hexagonal O₆Sc₂SiZn (P6̄m2, No. 187) by GGA-PBEsol → volume per atom 10.9 Å³ per atom
tetragonal ErNbO₄ (I4̄m2, No. 119) by GGA-PBEsol → volume per atom 14.4 Å³ per atom
Hg3Zn2Se2Te3 (R3m) by PET-OMAD-S (machine-learned potential) → volume per atom 29.6 Å³ per atom
orthorhombic Ag₅In₃Sb₄ (Pmm2, No. 25) by PET-OMat-S (machine-learned potential) → volume per atom 24.6 Å³ per atom
GaAlO3 (R32) by DFT-LDA → volume per atom 8.9 Å³ per atom
monoclinic CSn₉ (Cm, No. 8) by PET-OMAD-S (machine-learned potential) → volume per atom 29.9 Å³ per atom
CuPd2AuSn2 (P-3m1), at 7.5 GPa by r2SCAN meta-GGA → volume per atom 16.3 Å³ per atom
cubic LaSc₃ (Fm3̄m, No. 225) by GGA-PBE → volume per atom 27.6 Å³ per atom
trigonal InN₃Sc₂ (P3̄m1, No. 164), at 3 GPa by revPBE → volume per atom 12.1 Å³ per atom
rhombohedral BaO₃Ti (R3m, No. 160) by GGA-PBE → volume per atom 13.5 Å³ per atom [experiment: volume 12.84 Å³/atom (diffraction)]
rhombohedral CuGaInO₄ (R3m, No. 160) by GGA-PBE → volume per atom 12.1 Å³ per atom
MgV2O6 (C2/m), +1.6% uniaxial strain along [100] by GGA-PBEsol → volume per atom 13.3 Å³ per atom [experiment: unstrained MgV2O6 (C2/m): volume 11.28 Å³/atom (diffraction)]
tetragonal Ba₃HfO₉Ti₂ (P4/mmm, No. 123), at 15 GPa by GGA-PBEsol → volume per atom 12.2 Å³ per atom
AgCoO2 (R-3m) by LAK → volume per atom 10.9 Å³ per atom
orthorhombic MoRu₃Si₃Zr₂ (Amm2, No. 38), +1% uniaxial strain along [100] by GGA-PBEsol → volume per atom 15.0 Å³ per atom
rocksalt MgSe (Fm3̄m, No. 225) by PET-OMAD-S (machine-learned potential) → volume per atom 20.2 Å³ per atom
hexagonal MgN₂Si (P6̄m2, No. 187) by r²SCAN+D3(BJ) → volume per atom 9.6 Å³ per atom
monoclinic HfO₂ by PET-OMat-S (machine-learned potential) → volume per atom 11.7 Å³ per atom [experiment: volume 11.53 Å³/atom (diffraction)]
W3VS2Se6 (Pm) by GFN1-xTB (tight binding) → volume per atom 17.6 Å³ per atom
FeCoMnNi (Pmmm), +2% uniaxial strain along [100] by MEAM (force field) → volume per atom 11.6 Å³ per atom
rhombohedral CdH₆Pt (R3̄, No. 148), at 3 GPa by DFT-LDA → volume per atom 8.0 Å³ per atom
hexagonal CdF₂ (P6₂22, No. 180) by PET-MAD-S 1.6 (machine-learned potential) → volume per atom 31.4 Å³ per atom [experiment: CdF2 (Fm-3m): volume 13.03 Å³/atom (diffraction)]
beta-AlCo by AM05 → volume per atom 11.3 Å³ per atom
hexagonal ordered NaMg₀.₅Hg₀.₅ (P6₃/mmc, No. 194) by PET-MAD-S 1.6 (machine-learned potential) → volume per atom 26.8 Å³ per atom